Calculated properties

We ran DFT (LDA) on ordered Zr₂Te₂.₅S₀.₅ (No. 12) (biaxially strained by +1.5% in the (010) plane) (remark: doubtful) and found that its average DOS within approximately ±0.2 eV of the Fermi level is 0.361 states/eV per atom.
When Zn₂PdPt₃Y₂ (No. 156) is calculated with N12, the average DOS within approximately ±0.2 eV of the Fermi level is 0.405 states/eV per atom.
When Y3Ir (Cmcm) is calculated with DFT-r2SCAN, the average DOS within approximately ±0.2 eV of the Fermi level is 1.031 states/eV per atom.
We ran DFT-PBEsol on HgCu₂GeSeTe₃ (No. 8) (biaxially strained by +1.2% in the (001) plane) and found that its average DOS within approximately ±0.2 eV of the Fermi level is 0.080 states/eV per atom, its strain-induced change in total energy is 1.306 meV atom⁻¹ and its mean in-plane stress (negative in compression) is 0.678 GPa.
When Ir₃MoHf₄ (No. 139) is calculated with DFT-HSE06, the average DOS within approximately ±0.2 eV of the Fermi level is 0.289 states/eV per atom, the G_Hill is 85.03 GPa, the VRH-averaged elastic modulus E is 225.1 GPa, the c11 is 346.0 GPa, the c12 is 162.1 GPa and the c13 is 124.9 GPa.
In experiments on AlMnGe (P4/nmm), the ordered moment is 1.4 μB (powder, for Mn, neutron diffraction). When C38-type AlMnGe is calculated with DFT-r2SCAN, the average DOS within approximately ±0.2 eV of the Fermi level is 0.342 states/eV per atom, the electron spin polarization in an energy window around EF is 36.32 % and the largest local spin magnetic moment μ_spin is 2.281 μ_B.
We ran SCAN on NbTiSi₄ (No. 22) (-2.4% uniaxial deformation along [010]) and found that its average DOS within approximately ±0.2 eV of the Fermi level is 0.242 states/eV per atom.
We ran optB88-vdW on NbHf2TaSi4 (Pmmm) and found that its average DOS within approximately ±0.2 eV of the Fermi level is 0.475 states/eV per atom.